DFT results

In experiments on AgF (Fm-3m), the volume is 14.89 Å³/atom (diffraction). When NaCl-type silver fluoride is calculated with r2SCAN+rVV10, the atomic volume is 14.6 Å3/atom. When Na2ZnSn4Ge (#9) is calculated with r²SCAN, the atomic volume is 26.7 Å3/atom. We ran r²SCAN on CsGaP (#71) and found that its atomic volume is 37.5 Å3/atom. When Cs2DyAg3Te4 (#62) is calculated with r2SCAN+rVV10, the atomic volume is 32.4 Å3/atom. We ran r2SCAN+rVV10 on SnS2 (tin disulfide) (#166) and found that its atomic volume is 23.1 Å3/atom. In the lab, PtSn (P63/mmc) shows a volume of 19.78 Å³/atom (diffraction). When NiAs-type PtSn is calculated with r2SCAN+rVV10, the atomic volume is 20.1 Å3/atom. When Sc4TiO8 (#38) is calculated with r²SCAN, the atomic volume is 12.8 Å3/atom. We ran r2SCAN+rVV10 on Ge5As4P25 (P1) and found that its atomic volume is 18.1 Å3/atom. When Ca2Y2TeSe3 (#166) is calculated with r²SCAN, the atomic volume is 26.3 Å3/atom. When AgScS2 (#227) is calculated with r²SCAN, the atomic volume is 19.4 Å3/atom. We ran r2SCAN+rVV10 on Ag3Cd3Ga11Te20 (R3) and found that its atomic volume is 30.3 Å3/atom. We ran r²SCAN on Cs2CuNbTe4 (#29) and found that its atomic volume is 41.3 Å3/atom. We ran r²SCAN on Fe4CoPd (#156) and found that its atomic volume is 12.4 Å3/atom. When Tl2Ni3IrTe6 (#164) is calculated with r2SCAN+rVV10, the atomic volume is 23.9 Å3/atom. We ran r²SCAN on Na2Cd3SnO6 (P3112) and found that its atomic volume is 12.6 Å3/atom. When GaB2 (#191) is calculated with r²SCAN, the atomic volume is 9.4 Å3/atom. Experimentally, Mn2Sn (P63/mmc) has a volume of 15.48 Å³/atom (diffraction). We ran r²SCAN on Mn2Sn (#157) and found that its atomic volume is 17.9 Å3/atom. When AgZn2Al (#187) is calculated with r²SCAN, the atomic volume is 15.6 Å3/atom. Experiment gives CrVO4 (Cmcm) a volume of 11.38 Å³/atom (diffraction). We ran r2SCAN+U on CrVO4 (chromium vanadate) (#9) and found that its atomic volume is 10.0 Å3/atom. We ran r²SCAN on Ni12Be7 (R-3) and found that its atomic volume is 9.4 Å3/atom. We ran HSE06 on Zn3GaO3N (#156) and found that its atomic volume is 11.8 Å3/atom. Measurements on Ba3Tm4O9 (R3) find a volume of 16.51 Å³/atom (diffraction). We ran HSE06 on Ba3Tm4O9 (R32) and found that its atomic volume is 16.3 Å3/atom. We ran r2SCAN+U on TlCuVO4 (Pna21) and found that its atomic volume is 16.0 Å3/atom. When NaLi2In3Se3S3 (#157) is calculated with r2SCAN+rVV10, the atomic volume is 20.9 Å3/atom.